Calculated properties

[rSCAN] Mg2PI (space group P3m1): formation energy = -0.82 eV per atom
[PET-MAD-S 1.6+D3(BJ) (machine-learned potential)] calcium fluoride (CaF2) (space group Fm-3m), +0.5% equibiaxial strain in (001): energy relative to the unstrained cell = 0.300 meV/atom, mean in-plane stress, positive in tension = 0.750 GPa
[HSE06@PBE] ordered Mg0.75Cd0.25O (space group Pm-3m), +2% equibiaxial strain in (001), other strain components zero: calculated band gap = 2.44 eV
[SevenNet-0 (machine-learned potential)] paraelectric lithium niobate, +1.5% equibiaxial strain in (0001): energy relative to the unstrained cell = 3.441 meV/atom, mean in-plane stress, positive in tension = 3.220 GPa
[DFT (LDA)] rock-salt silver fluoride, under uniaxial strain of -1.2% in the [001] direction: volume = 13.7 Å³ per atom [lab value: unstrained AgF (Fm-3m): volume = 14.89 Å³/atom (diffraction)]
[DFT-PBEsol] face-centered cubic cobalt: elastic constant C12 = 197.2 GPa, elastic constant C44 = 167.1 GPa, largest spin moment on one atom = 1.667 μB [lab value: C12 = 160 GPa (298 K), C44 = 92 GPa (298 K); Co (cubic close-packed (fcc), nanocrystalline, Fm-3m): ordered moment = 1.8 μB (film, 21.6 nm, for Co, 300 K, SQUID magnetometry)]
[GW (G0W0@PBE)] HfSnSi2O8 (space group Immm): calculated band gap = 4.52 eV
[DFT-r2SCAN] WO3 (space group P4/nmm): volume = 13.9 Å³ per atom [lab value: volume = 13.83 Å³/atom (diffraction)]